Task: estimate the LDA result for FeSi (#191).
Answer: calculated energy band gap 0.0 eV
Experiment gives FeSi (cubic, P213) a band gap of 0.06 eV (single crystal, electrical resistivity).

Task: estimate the r²SCAN result for TaK₂SbO₆ (#225) (remark: doubtful).
Answer: directionally averaged hole effective mass (harmonic mean) 1.378 mₑ

Q: What does LDA give for Ni₃Pt₃CoMn (#115)?
A: The N(E) within ~0.2 eV of EF is 1.426 states/eV per atom, the largest local magnetic moment (spin contribution) is 2.819 μ_B and the spin polarisation near the Fermi level is 40.51 %.

Task: estimate the PBEsol result for Zr₂SrBaO₆ (#121).
Answer: E_form -3.4 eV per atom

Q: What does MS2 give for ordered ZnS₀.₅Te₀.₅ (#156) (sheared by +3.38% between the [11̄00] and [112̄0] axes)?
A: The calculated direct gap Eg,dir is 0.490 eV.

Q: What does LDA give for InAg₃S₂ (#72)?
A: The calculated energy band gap is 0.5 eV.

Task: estimate the r2SCAN+rVV10 result for SnO (#186).
Answer: calculated direct gap Eg,dir 1.501 eV
When SnO (P4/nmm) is measured, the smallest direct gap is 2.5 eV.

Task: estimate the PBE result for Al₄Cu₃NiTi₄ (#6) (-1.5% equibiaxial strain in (001)).
Answer: N(E) within ~0.4 eV of EF 0.833 states/eV per atom, spin polarisation near the Fermi level 2.70 %, largest local magnetic moment (spin contribution) 0.798 μ_B, ΔE vs. the undeformed cell 5.843 meV/atom and mean in-plane stress σ∥ (positive = tensile) -4.203 GPa

Q: What does PET-MAD-S 1.6 (machine-learned potential) give for Pb₇La₃ (#65)?
A: The lowest zone-center optical phonon frequency (negative if imaginary) is 25.51 cm⁻¹.

Q: What does LAK give for Cu2Sb-type Mn₂Sb (remark: not the ground state)?
A: The magnetization M is 2.6 μ_B/atom.
In experiments on Mn2Sb (P4/nmm), the saturation moment per atom is 0.627 μB (0 K, absolute saturation).

Task: estimate the GFN1-xTB (tight binding) result for Bi₃AsSeTe₅ (#8).
Answer: lowest zone-center optical phonon frequency (negative if imaginary) -34.93 cm⁻¹

Q: What does r2SCAN+rVV10 give for AlGa₂ScO₆ (#146) (+3% equibiaxial strain in (0001))?
A: The calculated direct gap Eg,dir is 3.689 eV.

Q: What does GW (G0W0@PBE) give for AlCl₃ (#12)?
A: The calculated energy band gap is 7.9 eV.

Q: What does r²SCAN give for Zn₂Cd₄SSe₅ (#156) (-1.5% equibiaxial strain in (0001))?
A: The conduction-band effective mass is 0.11 mₑ.

Q: What does LDA give for a two-dimensional (2D) nanosheet of GaInSSe?
A: The directionally averaged hole effective mass (harmonic mean) is 2.491 mₑ.

Task: estimate the PBEsol result for cubic SrTiO3 (Pm-3m) (at 4 GPa).
Answer: average ε∞ 6.322, directionally averaged long-wavelength refractive index 2.514 and linear birefringence (e-ray index minus o-ray index) 0.000
As measured, SrTiO3 (cubic, Pm-3m) at ambient pressure has a refractive index of 2.41 (mean index). As measured, SrTiO3 (perovskite, Pm-3m) at ambient pressure has an electronic permittivity of 5.2. As measured, SrTiO3 (phase not stated) at ambient pressure has a size of the birefringence of 0.0024 (single crystal, fully 18O-substituted, approximate low-temperature maximum, under 1.40 kV/cm along [110], rotating analyzer).

Q: What does Stillinger-Weber (force field) give for HgZnS2 (P3m1) (+3% uniaxial strain along [11-20])?
A: The lowest zone-center optical phonon frequency (negative if imaginary) is 75.23 cm⁻¹.

Task: estimate the PET-MAD-S 1.6 (machine-learned potential) result for TiGeSi (C2/c) (-0.8% biaxial strain in the (001) plane).
Answer: volume per atom 15 Å³ per atom

Task: estimate the GW (G0W0@PBE) result for InCu7O4 (C2/m).
Answer: calculated energy band gap 0.6 eV

Task: estimate the MACE-MPA-0 (machine-learned potential) result for PbAl₂SrO₆ (#123).
Answer: lowest zone-center optical phonon frequency (negative if imaginary) -69.89 cm⁻¹

Task: estimate the MACE-MPA-0 (machine-learned potential) result for AlFe₂BiO₆ (#146) (-1.5% equibiaxial strain in (0001)).
Answer: volume per atom 11 Å³ per atom

Q: What does LDA give for SnC (P63mc) (+2% biaxial strain in the (0001) plane)?
A: The directionally averaged hole effective mass (harmonic mean) is 0.197 mₑ.

Q: What does RPBE give for cuprite (Cu₂O) (+1.6% equibiaxial strain in (001))?
A: The calculated direct gap Eg,dir is 0.281 eV.
When unstrained Cu2O (cubic, Pn-3m) is measured, the band gap is 2.17 eV (298 K).

Q: What does LDA give for S (P3221) (remark: doubtful: it relaxed to a cell whose proportions differ from the given one's by over 8%)?
A: The conduction-band effective mass is 1.01 mₑ.